DFT results

A neutral nitrogen-site vacancy (V_N) (site 2 of 2) in ScTi5N6 (scandium titanium nitride) [#12] (calculated in a cell of 36 atoms) was studied in r²SCAN, where its mean density of states in a window of roughly ±0.4 eV centred on EF equals 0.382 states/eV per atom.
A gold atom occupying a copper lattice site (Au_Cu) in chalcopyrite CuBS2 (1-in-8 replacement) was studied in PBE0, where its calculated maximum bandgap in the neighbourhood of the Fermi energy equals 3.499 eV and its calculated HOMO-LUMO gap equals 3.499 eV. Experimentally, CuBS2 (I-42d) has an optical gap of 3.61 eV (at an unstated temperature, by diffuse reflectance, on a powder).
Within r2SCAN-L, a sheet of ScTaS4 [P2/m] (2 layers) is found to have a valence band maximum below the vacuum level of 6.21 eV.
Within PET-OMat-S (machine-learned potential), a (110) slab of La-Pd-Ag compound La4PdAg3 [#123] (7.9 Å thick) is found to have a surface energy of 0.64 J m⁻².
Within PBEsol+SOC, Ba3FeO4 (barium iron oxide) [#167] is found to have a maximum site-projected spin moment of 3.229 μ_B and a highest atom-resolved orbital moment mL in absolute value of 0.015 μ_B.
A neutral Ru-on-La antisite in La2RuPd [Fm-3m] (32-atom cell, from the pure elements) was studied in PBEsol (remark: doubtful), where its energy of formation equals 2.39 eV.
Within HSE06+D3, a sheet of InGaSeTe [#186] (1-layer) (remark: doubtful) is found to have a valence band maximum below the vacuum level of 6.30 eV.
A neutral zirconium-site vacancy (v_Zr) (site 4 of 4) in Zr4VC2N3 [#44] (calculated in a cell of 30 atoms) was studied in PBEsol, where its mean density of states in a window of roughly ±0.4 eV centred on EF equals 0.323 states/eV per atom.